{"formula": "Cu2ZnCdV2O8", "sg": "C2/m", "case": "+4.5% biaxial strain in the (001) plane, other dimensions held", "xc": "DFT-PBEsol", "remark": "without LO-TO splitting", "highest optical phonon frequency at Γ [1/cm]": 826}
{"formula": "BaGa2", "sg": "Fd-3m", "xc": "DFT-HSE06", "computed band gap Eg [eV]": 0.00}
{"formula": "CdSSeZn", "sg": "P3m1", "case": "-0.8% biaxial strain parallel to (0001)", "xc": "DFT-PBEsol", "V/N [Å³/atom]": 23.3}
{"formula": "CsIr3Rb2Se6", "sg": "Cm", "xc": "DFT-r2SCAN", "V/N [Å³/atom]": 24.7}
{"formula": "GaMg2Ti", "sg": "P4/mmm", "xc": "DFT-PBEsol", "formation energy per atom [eV atom⁻¹]": -0.15}
{"formula": "Ag2HgGeSe2Te2", "sg": "Fmm2", "case": "-3% uniaxial strain along [100]", "xc": "r²SCAN+D3(BJ)-ATM", "strain energy [meV atom⁻¹]": 2.872, "uniaxial stress σ (positive in tension) [GPa]": -1.072}
{"formula": "ScZr", "sg": "Pmma", "case": "superlattice with 1/1 periodicity", "xc": "DFT-r2SCAN", "D_calc [g/cm³]": 4.745, "average nearest-neighbor distance [Å]": 3.174, "cell length a [Å]": 5.117, "lattice constant b [Å]": 3.256, "lattice parameter c [Å]": 5.720, "average bond length from Zr to its 12 closest atoms [Å]": 3.233}
{"formula": "zirconium germanate", "sg": "I41/a", "case": "+3% biaxial strain parallel to (001)", "xc": "DFT-r2SCAN", "lowest q = 0 optical phonon frequency ν_opt (minus sign if imaginary) [1/cm]": 171.2, "average ε∞": 4.634, "directionally averaged long-wavelength refractive index": 2.153, "birefringence (ne − no)": -0.068}
{"formula": "NiLa3O", "sg": "Pm-3m", "xc": "DFT-HSE06", "bulk modulus B0 [GPa]": 70}
{"formula": "AsBe2CaP", "sg": "I4mm", "xc": "DFT-PBEsol", "formation energy per atom [eV atom⁻¹]": -0.63}
{"formula": "CdNi4Yb", "sg": "F-43m", "case": "-3% biaxial strain parallel to (111)", "xc": "DFT-r2SCAN", "remark": "doubtful: two programs disagree under PBEsol", "distance from ytterbium to the furthest atom in its first coordination sphere [Å]": 3.024}
{"formula": "Sc2SeTe2", "sg": "Cc", "case": "shear strain of +3% between the [010] and [001] directions", "xc": "DFT-HSE06", "computed band gap Eg [eV]": 1.19}
{"formula": "aluminum nitride", "case": "-2% axial strain in the [0001] direction", "xc": "DFT-PBEsol", "V/N [Å³/atom]": 10.3, "lab value": "unstrained AlN (P63mc): volume = 10.43 Å³/atom (diffraction)"}
{"formula": "AsCdNTh", "sg": "R-3m", "case": "-0.75% axial strain in the [11-20] direction", "xc": "DFT-r2SCAN", "strain energy [meV atom⁻¹]": 0.459, "uniaxial stress σ (positive in tension) [GPa]": -0.943}
{"formula": "Mg2CdZnSe4", "sg": "Cm", "xc": "DFT-HSE06", "computed band gap Eg [eV]": 2.59}
{"formula": "CsAgAsCl6", "sg": "C2", "case": "+0.5% uniaxial strain along [001]", "xc": "DFT-PBEsol", "remark": "without LO-TO splitting", "highest optical phonon frequency at Γ [1/cm]": 286}
{"formula": "Nb2Ru", "sg": "P-3m1", "case": "4 GPa", "xc": "MS0", "V/N [Å³/atom]": 15.9}
{"formula": "BaInGa3", "sg": "I-4m2", "case": "+2% biaxial strain in the (001) plane", "xc": "PET-MAD-S 1.6 (machine-learned potential)", "strain energy [meV atom⁻¹]": 4.956, "average in-plane stress (tensile positive) [GPa]": 1.597}
{"formula": "CuIrSi2Zn4", "sg": "P-6m2", "xc": "DFT-PBEsol", "remark": "without LO-TO splitting", "highest optical phonon frequency at Γ [1/cm]": 392}
{"formula": "HfLa2O6Zn", "sg": "R-3", "xc": "MACE-MPA-0 (machine-learned potential)", "lowest q = 0 optical phonon frequency ν_opt (minus sign if imaginary) [1/cm]": -65.53}
{"formula": "CoMnNiTl", "sg": "F-43m", "case": "in the MnCoNiSn lattice", "xc": "DFT-r2SCAN", "density of states N(E) averaged over approximately EF ± 0.2 eV [states/eV per atom]": 0.351, "mean magnitude of the group velocity on the Fermi surface [10⁵ m/s]": 6.520, "spin polarization ratio near the Fermi energy [%]": 7.75, "highest spin magnetic moment among all atomic sites [μ_B]": 3.758}
{"formula": "CaIr2Zr", "sg": "P4/mmm", "xc": "DFT-r2SCAN", "electrical resistivity at 300 K [micro-ohm cm]": 4.4}
{"formula": "FI2KSn", "sg": "P21/m", "case": "+3% biaxial strain parallel to (001)", "xc": "HSE06+D3(BJ)", "lowest q = 0 optical phonon frequency ν_opt (minus sign if imaginary) [1/cm]": 38.18}
{"formula": "Sn2SrTe3", "sg": "P-3m1", "xc": "rSCAN", "formation energy per atom [eV atom⁻¹]": -0.80}